{"compound": "strontium zirconium titanium oxide Sr2ZrTiO6", "space_group": "Pmm2", "method": "GGA-PBEsol", "remark": "doubtful", "formation energy [eV atom⁻¹]": -3.27}
{"compound": "YScPb intermetallic", "space_group": "I4/mmm", "method": "GGA-PBE", "D(E) averaged from about 0.2 eV below to about 0.2 eV above EF [states/eV per atom]": 1.335}
{"compound": "lanthanum palladium germanide LaPd2Ge3", "space_group": "P6/mmm", "method": "PET-OMat-S (machine-learned potential)", "bulk modulus B0 [GPa]": 95}
{"compound": "TaTi3Si3Ge", "space_group": "Pmm2", "method": "GGA-PBEsol", "D(E) averaged from about 0.2 eV below to about 0.2 eV above EF [states/eV per atom]": 0.603}
{"compound": "K5SnAs3", "space_group": "P21/c", "method": "mBJ", "calculated Eg^dir [eV]": 1.809}
{"compound": "TaMoN2", "space_group": "P3m1", "method": "PET-OMAD-S (machine-learned potential)", "G_Hill [GPa]": 207.5, "VRH Young's modulus [GPa]": 515.1, "C11 [GPa]": 556.7, "C12 [GPa]": 203.6, "C13 [GPa]": 192.1, "C33 [GPa]": 711.6}
{"compound": "In4GaP2Sb3", "space_group": "R3m", "method": "PBE+D3(BJ)", "formation energy [eV atom⁻¹]": -0.07}
{"compound": "cesium zinc tin sulfide Cs6ZnSnS6", "space_group": "Cm", "system": "(100) biaxial strain, ε = +1.2%", "method": "PET-MAD-S 1.6 (machine-learned potential)", "atomic volume [Å³/atom]": 37.2}
{"compound": "Al3PAsSb", "space_group": "Cm", "method": "PBE+D3(BJ)", "calculated Eg^dir [eV]": 0.874}
{"compound": "copper indium tin antimonide Cu3In5Sn3Sb", "space_group": "Amm2", "system": "uniaxial [010] strain of +0.8%", "method": "revPBE+D3(BJ)", "D(E) averaged from about 0.4 eV below to about 0.4 eV above EF [states/eV per atom]": 0.406}
{"compound": "SbFeO3", "space_group": "R3c", "system": "ferromagnetic", "method": "LAK", "calculated energy gap [eV]": 0.20}
{"compound": "magnesium zinc oxide MgZn2O3", "space_group": "C2", "method": "GGA-PBE", "calculated energy gap [eV]": 1.46, "measured": "MgZn2O3 (alloy, P63mc): band gap = 3.99 eV (film, optical transmission)"}
{"compound": "indium aluminum nitride InAl3N4", "space_group": "Cm", "system": "uniaxial [010] strain of -3%", "method": "r²SCAN", "CBM effective mass [mₑ]": 0.26}
{"compound": "Nb2CN", "space_group": "P4/mmm", "method": "PET-OMat-S (machine-learned potential)", "relative energy vs. R-3m ordering [meV/atom]": 52.06}
{"compound": "W2TiGeSi5", "space_group": "I4mm", "system": "+3% biaxial strain in the (001) plane, other dimensions held", "method": "r2SCAN+rVV10", "D(E) averaged from about 0.2 eV below to about 0.2 eV above EF [states/eV per atom]": 0.241}
{"compound": "scandium aluminum selenide ScAlSe3", "space_group": "P63/mmc", "method": "GGA-PBEsol", "formation energy [eV atom⁻¹]": -1.11}
{"compound": "hafnium niobium oxide Hf2NbO6", "space_group": "P-3m1", "system": "uniaxial [1-100] strain of -0.75%", "method": "GGA-PBEsol", "average transverse strain [%]": 0.299}
{"compound": "yttrium indium gallium oxide Y2InGaO6", "space_group": "P-6m2", "system": "+2% equibiaxial strain in (0001), other strain components zero", "method": "GGA-PBEsol", "mean nearest-neighbour (NN) spacing [angstrom]": 2.082, "d_min(Ga–first shell) [angstrom]": 1.860, "maximum first-shell Ga–neighbour separation r_max [angstrom]": 2.114}
{"compound": "anatase HfO2", "space_group": "I41/amd", "method": "GGA-PBE", "remark": "doubtful: it includes the strain energy of another functional's geometry", "total-energy difference E − E_P21/c [meV/atom]": -3.74}
{"compound": "In3Ga3As4Sb2", "space_group": "Cm", "method": "GGA-PBEsol", "lattice constant a [angstrom]": 15.80, "b-axis lattice constant [angstrom]": 4.256, "lattice constant c [angstrom]": 10.15, "mass density [g/cm³]": 5.552, "mean nearest-neighbour (NN) spacing [angstrom]": 2.533, "interaxial angle β in the conventional cell [°]": 105.9}
{"compound": "strontium calcium titanium oxide SrCaTi2O6", "space_group": "I-42m", "system": "+1.6% equibiaxial strain in (001), other strain components zero", "method": "GGA-PBEsol", "remark": "doubtful", "CBM effective mass [mₑ]": 0.76}
{"compound": "HfGe2NbO8", "space_group": "C222", "system": "uniaxial [010] strain of +2.4%", "method": "GGA-PBE", "maximum first-shell O–neighbour separation r_max [angstrom]": 2.148, "average transverse strain [%]": -0.660}
{"compound": "AuCuSn8 intermetallic", "space_group": "C222", "method": "SevenNet-0 (machine-learned potential)", "G_Hill [GPa]": 7.50, "VRH Young's modulus [GPa]": 21.40}
{"compound": "potassium copper niobium selenide KCu2NbSe4", "space_group": "Ama2", "system": "under 1 GPa", "method": "GGA-PBE", "maximum first-shell Cu–neighbour separation r_max [angstrom]": 2.446, "volume change [%]": -4.528}
{"compound": "Ruddlesden–Popper Li2SrNb2O7", "space_group": "I4/mmm", "method": "GGA-PBEsol", "calculated energy gap [eV]": 1.56}
{"compound": "As2S3", "system": "sheet, +2% uniaxial strain in its plane, at right angles to a shortest lattice vector", "method": "HSE06@PBE", "calculated energy gap [eV]": 2.74}
{"compound": "SiSn", "space_group": "I-4m2", "system": "at 2 GPa", "method": "r²SCAN", "D(E) averaged from about 0.2 eV below to about 0.2 eV above EF [states/eV per atom]": 0.368, "⟨vF⟩ [10⁵ m/s]": 13.11}
{"compound": "beta-SbO2", "method": "GGA-PBEsol", "lattice constant a [angstrom]": 12.04, "b-axis lattice constant [angstrom]": 4.855, "lattice constant c [angstrom]": 5.392, "mass density [g/cm³]": 6.699, "mean nearest-neighbour (NN) spacing [angstrom]": 2.000, "interaxial angle β in the conventional cell [°]": 104.7, "measured": "a = 12.061, b = 4.836, c = 5.383 Å (single crystal, single-crystal X-ray diffraction, on the paper's own axes); SbO2 (orthorhombic, Pna21): density = 6.64 g/cm³ (298 K)"}
{"compound": "indium copper gallium oxide InCuGa2O4", "space_group": "P-6m2", "system": "(10-10) biaxial strain, ε = +0.8%", "method": "GGA-PBE", "strain energy [meV/atom]": 1.514, "average in-plane stress (σxx + σyy)/2 (tensile > 0) [GPa]": 2.391}
{"compound": "scandium aluminum gallium nitride Sc3AlGaN5", "space_group": "Imm2", "system": "(010) biaxial strain, ε = +0.75%", "method": "GGA-PBE", "lattice constant a [angstrom]": 3.114, "b-axis lattice constant [angstrom]": 4.434, "lattice constant c [angstrom]": 15.46, "mass density [g/cm³]": 4.693, "mean nearest-neighbour (NN) spacing [angstrom]": 2.156, "d_min(Ga–first shell) [angstrom]": 2.113}
{"compound": "TaPI", "space_group": "P-6m2", "method": "PBE+D3(BJ)", "atomic volume [Å³/atom]": 21.9}
{"compound": "Cd6S2Se3Te", "space_group": "P3m1", "method": "PET-OMAD-S+D3(BJ) (machine-learned potential)", "C44 [GPa]": 12.17, "Poisson's ratio (Hill)": 0.386, "vL (polycrystal) [km/s]": 3.632, "transverse acoustic velocity vT in polycrystalline form [km/s]": 1.568, "elastic Debye temperature θD [K]": 175.7}